DFT results

| Crystal | Space group | Functional | Calculated band gap [eV] | measured |
|---|---|---|---|---|
| L12-ordered Mn₃Ir | - | r2SCAN | 0.00 | band gap = 0 eV (L12 (AuCu3 type), metallic, no gap) |
| CdSiAsP | No. 24 | DD-RSH-CAM with spin-orbit coupling | 1.82 | - |
| CaNbO₄ | No. 2 | HSE06 | 4.71 | - |
| Li₅NbO₅ | No. 12 | HSE06 | 4.63 | - |
| BiInS₃ | No. 11 | DD-r2SCANH with spin-orbit coupling | 1.23 | BiInS3 (Pnma): band gap = 1.3 eV (film, 500 nm, optical absorption) |
| Ba₆ZrO₈ | No. 225 | HSE06 | 4.00 | - |
| NaPbScO₄ | No. 26 | HSE06 | 2.78 | - |
| K2NiF4-type K2CoF4 | I4/mmm | HSE06 | 5.05 | - |
| Ba₂MgF₆ | No. 139 | HSE06 | 9.00 | - |
| Bi₂In₂Te₅ | No. 164 | HSEsol | 0.00 | - |
| NaAg3O2 | Ibam | HSE06 | 1.78 | - |
| Ag3Zr2F14 | C2/m | HSE06 | 2.85 | - |